Calculated properties

Pd5Mg (No. 12) | DFT-HSE06 | D(E) averaged from about 0.2 eV below to about 0.2 eV above EF: 0.764 states/eV per atom
Nb2Co (No. 164), -2% biaxial strain in the (0001) plane | PBEsol+DMFT | calculated bandgap: 0.0 eV
CsIBr6 (C2/m) | LAK | directional harmonic mean hole mass ⟨1/mh*⟩⁻¹: 0.597 m0
Cu2Se3 (No. 166) | PBEsol+DMFT | maximum dynamically screened moment of a d shell in the paramagnetic state: 0.017 μ_B | max. instantaneous d moment: 0.490 μ_B | mass enhancement m*/m: 1.009
TaAsSe (No. 129), on the lattice of UAsSe | DFT-HSE06 | D(E) averaged from about 0.2 eV below to about 0.2 eV above EF: 0.391 states/eV per atom
Sr2CrTaO6 (P4/mcc) | DFT-PBEsol (remark: not the ground state; doubtful: the gap is so narrow that the bands may be inverted) | effective mass of electrons: 0.58 m0
Co2Ir3Al4 (No. 47), spins up-up-down | v2-sregTM | largest local magnetic moment (spin contribution): 2.011 μ_B
Zr2ScNi3 (No. 71) | MACE-MPA-0 (machine-learned potential) | VRH shear modulus G: 30.74 GPa | aggregate Young's modulus Y (VRH): 84.19 GPa | Voigt-Reuss-Hill Poisson ratio ν_VRH: 0.369 | polycrystalline P-wave velocity: 4.686 km s⁻¹ | shear sound speed (polycrystalline): 2.132 km s⁻¹ | Debye temperature ΘD from the average sound velocity: 281.0 K
Zr2Te (No. 63), -3% biaxial strain in the (010) plane | DFT-r2SCAN | atomic volume: 22 A^3/atom
AgAlGeS4 (I-4), +2% uniaxial strain along [001], other dimensions held | DFT-HSE06 (remark: doubtful) | effective mass of electrons: 0.38 m0
RbLaS2 (R-3m) | DFT-PBEsol | atomic volume: 30 A^3/atom; vs lab value: volume 30.54 Å³/atom (293 K, diffraction)
Zr3Pd4In2 (P-3m1), at 3 GPa | DFT-r2SCAN | unit-cell parameter a: 4.619 angstrom | lattice constant c: 8.751 angstrom | ρ_calc: 9.540 g/cc | average distance from each atom to its closest neighbor: 2.743 angstrom | shortest bond length from Zr to its first coordination sphere: 2.754 angstrom | d_max from Zr to its first coordination shell: 3.406 angstrom